At the PBE level, cubic barium zirconate in #221 (biaxial ε∥ = +0.8%, (110) plane) shows a volume of 15.4 Å³/atom. In experiments on unstrained BaZrO3 (Pm-3m), the volume is 14.73 Å³/atom (diffraction). At the PBE level, SrTiO₃ (strontium titanate) in #160 shows a lowest zone-center optical phonon frequency (negative if imaginary) of 107.3 cm-1, an average ε∞ of 5.883 and a long-wavelength index of refraction (isotropic average) of 2.425. In experiments on SrTiO3 (cubic perovskite, Pm-3m), the electronic permittivity is 5.1 (single crystal, ellipsometry). In experiments on SrTiO3 (phase not stated), the refractive index is 2.38 (4.2 to 300 K). According to LDA, rock-salt lanthanum arsenide has a volume of 27.9 Å³/atom. Measurements on it find a volume of 29.09 Å³/atom (diffraction). At the PBE level, PbSiGe₂ in #25 (ε_[100] = +3%, uniaxial) (remark: doubtful) shows a DOS near EF (about ±0.2 eV) of 0.103 states/eV per atom. According to non-SCC DFTB (tight binding), SiC (silicon carbide) in #38 (biaxial ε∥ = +3%, (001) plane) has a strain energy Es of 23.34 meV per atom and an average in-plane stress (tensile positive) of 10.30 GPa. At the r2SCAN level, K3BiV2O8 in P-3m1 shows a total magnetic moment per atom of 0.00 μ_B/atom. According to Stillinger-Weber (force field), CdZnSeTe in #156 (biaxial ε∥ = -1%, (0001) plane) has a strain energy Es of 1.761 meV per atom and an average in-plane stress (tensile positive) of -1.036 GPa. According to PET-OMat-S (machine-learned potential), PtAuSn₂ in #164 has a formation energy per atom of -0.38 eV/atom. At the r2SCAN+SOC level, fluorite-type PtSn₂ shows a DOS near EF (about ±0.2 eV) of 0.315 states/eV per atom and a mean magnitude of the group velocity on the Fermi surface of 8.732 10⁵ m/s. According to r2SCAN+D3(BJ), Be4CuZn in F-43m has a calculated band-gap energy of 0.00 eV. According to PET-OMat-S (machine-learned potential), rock-salt gallium nitride in #225 has a volume of 9.8 Å³/atom. When GaN (P63mc) is measured, the volume is 11.52 Å³/atom (diffraction). At the r2SCAN level, rock-salt lead selenide (biaxial ε∥ = -0.8%, (001) plane) (remark: without LO-TO splitting) shows a highest phonon wavenumber at q = 0 (without LO–TO splitting) of 46 cm-1. Measurements on unstrained PbSe (NaCl type, Fm-3m) find a zone-centre TO phonon of 44 cm⁻¹ (77 K).